| formula | space group | system | functional | result | expt. |
|---|---|---|---|---|---|
| CdSiAsN | I2_12_12_1 | - | r2SCAN meta-GGA | density of states within about 0.4 eV of the Fermi level 0.051 states/eV per atom | - |
| CuAlBr4 (cuprous aluminum tetrabromide) | I-4 | - | PET-MAD-S 1.6 (machine-learned potential) | volume 29.5 Å³ per atom | CuAlBr4 (P-42c): volume = 29.04 Å³/atom (293 K, diffraction) |
| AlZn2AuTe4 | I-42m | using the AgZn2AlTe4 cell parameters | HISS | computed band gap 2.00 eV | - |
| Ga4BaSi3 | P4/mmm | using the BaGa4Al3 cell parameters | HSE06 hybrid DFT | computed band gap 0.00 eV | - |
| In2CdBa2O6 | C2/m | - | BEEF-vdW | formation energy -1.72 eV per atom | - |
| InZrY2O | P4/mmm | - | AM05 | computed band gap 0.00 eV | - |
| Pt2Si (diplatinum silicide) | I4/mmm | +2.4% biaxial (100) strain at constant perpendicular cell length | HSE06 hybrid DFT | density of states within about 0.2 eV of the Fermi level 0.208 states/eV per atom; mean Fermi velocity 12.64 10⁵ m/s; energy relative to the unstrained cell 25.64 meV/atom; mean in-plane stress, positive in tension 10.24 GPa | - |
| Al8Sb5As3 | R3 | - | MS1 | hole mass (harmonic mean over directions) 0.130 m_e; energy of mixing from AlAs and AlSb in the Pa-3 structure 30.14 meV/atom | - |